PBEsol run on Y4MgZn in P4/mmm finished: formation energy from the elements = -0.1 eV per atom
r2SCAN run on MgSc2Sn in P4/mmm finished: formation energy from the elements = -0.5 eV per atom
HSE06 run on ZrMoTi2Si4 in Pm finished: density of states N(E) averaged over approximately EF ± 0.2 eV = 0.387 states/eV per atom
PBEsol run on half-Heusler ZrCoAs, +2.4% biaxial strain in (001), no Poisson relaxation finished: calculated lowest direct bandgap = 1.837 eV
revTPSS run on Mn2OsC6As6 in P-31m (remark: doubtful: it includes the strain energy of another functional's geometry) finished: formation energy from the elements = 1.2 eV per atom
PBEsol run on TiZnAl in P-6m2, lattice parameters set to TiZnGa values finished: (ρλ)_ab = 37.24 10⁻¹⁶ Ω m², ρλ along the c-axis = 8.617 10⁻¹⁶ Ω m²
PBEsol run on PbC2N2S2 in C2/c finished: formation energy from the elements = 0.1 eV per atom [measured: formation enthalpy = 27.5 kcal/mol (298 K)]
GFN1-xTB (tight binding) run on In3Al2As5 in R3m finished: volume per atom = 25 Å^3/atom
PBEsol run on Rb2ThAu2S4 in C2/m (remark: doubtful: this method may have relaxed the cell to another structure than the given one) finished: static εr = 16
LDA run on In3Ga2P2Sb3 in R3m finished: lowest ω_opt(Γ) (< 0 if imaginary) = 27.93 cm^-1
PBEsol run on Ba2La2O2Se2S in C2/m finished: volume per atom = 26 Å^3/atom
r2SCAN run on Ba3Se2Te in P-3m1 finished: formation energy from the elements = -2.3 eV per atom
MEAM (force field) run on Mn4Fe3Ni in P4/mmm finished: lowest ω_opt(Γ) (< 0 if imaginary) = 103.2 cm^-1
PBEsol run on TlSbF6 in C2/m, -0.5% (001) biaxial strain finished: volume per atom = 19 Å^3/atom
PET-MAD-S 1.6 (machine-learned potential) run on In2Al2NAs3 in P3m1 finished: lowest ω_opt(Γ) (< 0 if imaginary) = 47.03 cm^-1
PBEsol run on InAlPAs in Pmm2, +1.5% [001] uniaxial strain finished: E_strain = 1.023 meV/atom, stress along the uniaxial loading direction (positive for tension) = 0.928 GPa
r2SCAN run on ZrIn2Ga in I4/mmm (remark: without LO-TO splitting) finished: highest phonon wavenumber at q = 0 (without LO–TO splitting) = 191 cm^-1
PBEsol run on YAl2GaN4 in Pmm2 finished: hole effective mass (harmonic mean over directions) = 1.593 m₀, Hill shear modulus = 61.53 GPa, modulus of elasticity (Hill average) = 164.1 GPa, Poisson's ratio (Voigt–Reuss–Hill average) = 0.334, polycrystalline longitudinal elastic wave velocity vl = 7.367 km s⁻¹
r2SCAN run on Cu3SbS4 in P-43m, -2.4% [111] uniaxial strain finished: density of states N(E) averaged over approximately EF ± 0.2 eV = 0.227 states/eV per atom, E_strain = 3.281 meV/atom, stress along the uniaxial loading direction (positive for tension) = -2.219 GPa
PET-OMat-S (machine-learned potential) run on Li3CeBi2 in P-3m1, -0.75% (10-10) biaxial strain finished: lowest ω_opt(Γ) (< 0 if imaginary) = 62.17 cm^-1
MS1 run on Nb2Ta in C2/m finished: density of states N(E) averaged over approximately EF ± 0.2 eV = 1.411 states/eV per atom, mean magnitude of the group velocity on the Fermi surface = 4.776 10⁵ m/s
PBEsol+SOC run on Co2IrAl3 in P4/mmm finished: magnetic moment per atom = 0.1 Bohr magnetons per atom
PBEsol run on CsRbThSnS4 in P2/m finished: θD from the mean sound velocity = 226.7 K
r2SCAN run on PbB2SnO6 in R-3, +2% [0001] uniaxial strain finished: calculated energy band gap = 4.1 eV
r2SCAN run on SrNi2In2 in I4/mmm finished: ρλ along the c-axis = 13.34 10⁻¹⁶ Ω m²
HSE06 run on MgInGa4S8 in F-43m, -3% [111] uniaxial strain finished: density of states N(E) averaged over approximately EF ± 0.4 eV = 0.159 states/eV per atom, E_strain = 5.047 meV/atom, stress along the uniaxial loading direction (positive for tension) = -2.601 GPa
BEEF-vdW run on TiPd3Au2 in Cmmm finished: volume per atom = 16 Å^3/atom
DD-RSH-CAM run on YGaI4 in C2/m finished: calculated energy band gap = 2.4 eV
HSE06 run on Ta4Cr3 in P6/mmm (remark: without LO-TO splitting) finished: highest phonon wavenumber at q = 0 (without LO–TO splitting) = 308 cm^-1
HISS run on ZnTl2SnAs4 in I-42m, on the lattice of ZnTl2SnP4 finished: calculated energy band gap = 0.6 eV
PBEsol run on As2O3 in P31c finished: volume per atom = 15 Å^3/atom [measured: As2O3 (P21/c): volume = 15.30 Å³/atom (diffraction)]
PBEsol run on SrAgGa3 in I4mm finished: formation energy from the elements = -0.4 eV per atom